Computed values

LiEuP4O12 (space group C2/c) | r2SCAN meta-GGA | elastic stiffness constant C46: 6.8 GPa
RbCuAuBr6 (space group P1, #1) | r2SCAN+U+rVV10 | n(Rb 4p) per atom summed over filled states: 6.0 | occupied Rb 4p band center relative to the valence band maximum: -9.53 eV | n(Cu 3d) per atom summed over filled states: 9.5 | occupied Cu 3d band center relative to the valence band maximum: -3.42 eV | n(Au 5d) per atom summed over filled states: 9.2 | occupied Au 5d band center relative to the valence band maximum: -3.98 eV
CaNi (space group P6_3/mmc, #194) | r2SCAN+rVV10 | 3d-projected local density of states at the Fermi level per eV per calcium atom: 0.38 | 3d-projected local density of states at the Fermi level per eV per nickel atom: 0.60
Ni(ClO4)2 (space group R-3) | r2SCAN+rVV10 | average spin moment per Ni atom including induced moments: 2 μB
RbNaIn2Br4 (space group P2/m, #10) | r2SCAN+rVV10 | heat of formation: -1.2 eV/atom
Y2MgPtO6 (space group P21/c) | r2SCAN meta-GGA | n(Y 4d) per atom summed over filled states: 1.2 | occupied Y 4d band center relative to the valence band maximum: -3.62 eV | n(Pt 5d) per atom summed over filled states: 7.6 | occupied Pt 5d band center relative to the valence band maximum: -3.79 eV | n(O 2p) per atom summed over filled states: 5.0 | occupied O 2p band center relative to the valence band maximum: -3.12 eV
HfTiMnFe (space group F-43m, #216) | r2SCAN meta-GGA | magnitude of ms(Hf) with SOC: 0.40 μB | magnitude of ms(Ti) with SOC: 1.13 μB | magnitude of ms(Mn) with SOC: 3.11 μB | magnitude of ms(Fe) with SOC: 2.26 μB | net spin moment μS from a spin-orbit calculation: 2.89 μB per formula unit
YHfSi (space group P4/nmm, #129) | r2SCAN meta-GGA | average interband dielectric loss factor ε″ over the 800–2500 nm band: 25
RaGd2PtO5 (space group P4/mbm) | r2SCAN meta-GGA | heat of formation: -2.9 eV/atom
Cs2RbIrCl6 (space group Fm-3m, #225) | r2SCAN+rVV10 | average QTAIM charge of Cs: 0.88 e | average QTAIM charge of Rb: 0.85 e | average QTAIM charge of Ir: 1.08 e | average QTAIM charge of Cl: -0.61 e
Zr4SnC2As (space group P-6m2, #187) | r2SCAN meta-GGA | volume per atom: 17 Å3/atom
Ti2V4In3N3 (space group C2/c, #15) | r2SCAN meta-GGA | volume per atom: 14 Å3/atom
ZrP5 (space group P2_1/m, #11) | r2SCAN meta-GGA | maximum ρλ over the transport axes: 81.1 ×10⁻¹⁶ Ω m²
K2AgTaS4 (space group Fddd, #70) | r2SCAN+rVV10 | hydrostatic pressure coefficient of the energy gap: -20.0 meV/GPa | theoretical hydrostatic deformation potential of the gap (dE_g/dlnV): 0.42 eV | theoretical volume deformation potential of the minimum direct band gap: 0.42 eV | bulk modulus B: 21.0 GPa
NaAg2EuF8 (space group I422, #97) | r2SCAN shifted to the HSE06 gap | direct absorption edge (α = 1 μm⁻¹): 3.47 eV | theoretical blueshift of the absorption onset from the bandgap: 0.65 eV | direct absorption edge (α = 10 μm⁻¹): 3.48 eV | α_dir(589 nm): 0.00 per μm | ideal solar cell efficiency η (thickness L = 0.5 μm, direct absorption): 1.1 %
HfZrPd4Ga2 (space group P-6m2, #187) | r2SCAN meta-GGA | Vzz at the Hf nucleus: -15.1 ×10²¹ V/m² | Hf-site field-gradient asymmetry parameter: 0.00 | absolute value of the nuclear quadrupole coupling constant of hafnium: 1233 MHz | highest-frequency Hf NQR line: 264 MHz | Vzz at the Zr nucleus: -6.19 ×10²¹ V/m² | Zr-site field-gradient asymmetry parameter: 0.00
ScZr2Ga (space group P4/mmm) | r2SCAN meta-GGA | first-neighbor distance r(Sc–Ga): 3.06 Å | dNN(Zr–Zr): 3.06 Å
Ag3Br3F (space group Cmcm) | r2SCAN+rVV10 | interband ε2 at 3 eV: 0.60 | interband ε2 at 5 eV: 3.6
Y3IrC4 (space group Immm, #71) | r2SCAN meta-GGA | maximum ρλ over the transport axes: 47.3 ×10⁻¹⁶ Ω m²
Ba2AuZn3Sn4 (space group P-4m2, #115) | r2SCAN meta-GGA | 5d-projected local density of states at the Fermi level per eV per barium atom: 0.27 | 5d-projected local density of states at the Fermi level per eV per gold atom: 0.11 | 3d-projected local density of states at the Fermi level per eV per zinc atom: 0.008 | 5s-projected local density of states at the Fermi level per eV per tin atom: 0.029 | 5p-projected local density of states at the Fermi level per eV per tin atom: 0.41
ZrNi6Si4 (space group P-6m2, #187) | r2SCAN meta-GGA | ħω_p (intraband, unscreened): 3.06 eV | lowest bare plasma energy over all polarisations: 2.71 eV | lowest plasmon energy ħω_pl: 19.38 eV | absorptance averaged over the solar spectrum in the opaque limit: 48 % | fraction of daylight transmitted by a 10-nm-thick film: 27 % | energy width ΔE of the hyperbolic window: 0.00 eV
Ca2PdPt (space group P4/mmm) | r2SCAN meta-GGA | first-neighbor distance r(Ca–Pd): 3.01 Å | first-neighbor distance r(Ca–Pt): 3.01 Å
Pd2PtCu4 (space group Immm, #71) | r2SCAN meta-GGA | interband ε2 at 0.5 eV: 88 | interband ε2 at 0.75 eV: 50 | interband ε2 at 1 eV: 38 | interband ε2 at 1.25 eV: 30 | interband ε2 at 1.5 eV: 25 | interband ε2 at 2 eV: 19
KSnAsS5 (space group Pbam, #55) | r2SCAN + spin-orbit coupling | spin splitting ΔEVB: 0.00 meV | α (VB spin splitting): 0.00 eV Å | energy separation of the spin-split conduction bands: 0.00 meV | conduction-band spin-splitting constant α: 0.00 eV Å
MoRh3Al2 (space group P4/mmm, #123) | r2SCAN meta-GGA (remark: metallic, and in good metals electrons carry most of the heat) | B/G ratio: 1.74 | P-wave velocity VP: 6.75 km/s | S-wave velocity VS: 3.85 km/s | average sound speed v_avg: 4.28 km/s | TD: 533 K | minimum lattice thermal conductivity: 1.4 W/(m·K)
Cs4TlNp3O12 (space group I4/mmm, #139) | r2SCAN+U | average QTAIM charge of Cs: 0.86 e | average QTAIM charge of Tl: 0.85 e | average QTAIM charge of Np: 2.85 e | average QTAIM charge of O: -1.07 e
Rb5Au3O2 (space group Pbam, #55) | r2SCAN+rVV10 | volume per atom: 29 Å3/atom; vs measured: volume 29.92 Å³/atom (diffraction)
Sr2CeRhO6 (space group P2_1/c, #14) | r2SCAN meta-GGA | ⟨V_Bader⟩(Sr): 16.6 Å3 | ⟨V_Bader⟩(Ce): 15.0 Å3 | ⟨V_Bader⟩(Rh): 10.8 Å3 | ⟨V_Bader⟩(O): 13.5 Å3
KOsH2Cl8 (space group P-1, #2) | HSE06 hybrid DFT | theoretical minimum vertical gap between the valence and conduction bands: 2.35 eV
HPOF2 (space group Pbca) | r2SCAN+rVV10 | Vzz at the H nucleus: 1.70 ×10²¹ V/m² | H-site field-gradient asymmetry parameter: 0.02 | absolute value of the nuclear quadrupole coupling constant of hydrogen: 0.117 MHz | highest-frequency H NQR line: 0.088 MHz | Vzz at the P nucleus: -11.5 ×10²¹ V/m² | P-site field-gradient asymmetry parameter: 0.61
Ba2AuGaP (space group P2_1/m, #11) | r2SCAN+rVV10 | n(Ga 4p) per atom summed over filled states: 2.6 | n(P 3p) per atom summed over filled states: 4.6 | occupied P 3p band center relative to the Fermi level: -2.48 eV
ZrTi3Ni12 (space group P4/mmm) | r2SCAN meta-GGA | N(EF): 0.19 per eV per atom